First-principles data

At the HISS level, AuGaSe2 (space group P-4m2) shows a calculated smallest valence-to-conduction band gap at the same k-point of 0.421 eV and a hole eff. mass (directional harmonic avg.) of 0.126 m0.

According to HSE, Na2HgSe2 (space group I4/mmm) (+0.8% biaxial strain in the (001) plane) has a calculated smallest valence-to-conduction band gap at the same k-point of 2.372 eV.

At the HSEsol level, cubic RuTe2 shows a calculated smallest valence-to-conduction band gap at the same k-point of 0.983 eV.

At the GW (G₀W₀@r2SCAN) level, Zn2As2O7 (space group C2/m, no. 12) (at the lattice parameters of Mn2As2O7) shows a calculated smallest valence-to-conduction band gap at the same k-point of 4.569 eV.

At the optPBE-vdW level, black P (space group Cmce, no. 64) (+4.5% [100]/[001] shear strain) (remark: doubtful: the gap is so narrow that the bands may be crossed or inverted) shows a calculated smallest valence-to-conduction band gap at the same k-point of 0.064 eV. Experiment gives unstrained P (orthorhombic black phosphorus (A17), Cmce) a band gap of 0.35 eV.

At the sX-LDA level, cesium palladium hydride (Cs2PdH6) (space group Fm-3m, no. 225) shows a calculated smallest valence-to-conduction band gap at the same k-point of 3.630 eV.

At the HSE level, Pb3SSe2 (space group P-3m1, no. 164) shows a calculated smallest valence-to-conduction band gap at the same k-point of 0.797 eV.

According to r²SCAN, Sr2OI2 (space group Ibam, no. 72) ((100) plane strained biaxially by -1%) has a calculated smallest valence-to-conduction band gap at the same k-point of 4.027 eV.

At the HSE level, Co2NiSi3P6 (space group C2, no. 5) (remark: doubtful) shows a calculated smallest valence-to-conduction band gap at the same k-point of 0.552 eV.

According to HSE, ZnPb2HgS4 (space group P-42m) has a calculated smallest valence-to-conduction band gap at the same k-point of 1.852 eV.

At the GGA-PBEsol level, magnesium potassium indium sulfide (Mg2KInS4) (space group I-42m, no. 121) shows a calculated smallest valence-to-conduction band gap at the same k-point of 2.290 eV.

At the HISS level, gallium niobium oxide (GaNbO4) (space group I-4, no. 82) (at the lattice parameters of GaVO4) shows a calculated smallest valence-to-conduction band gap at the same k-point of 7.519 eV.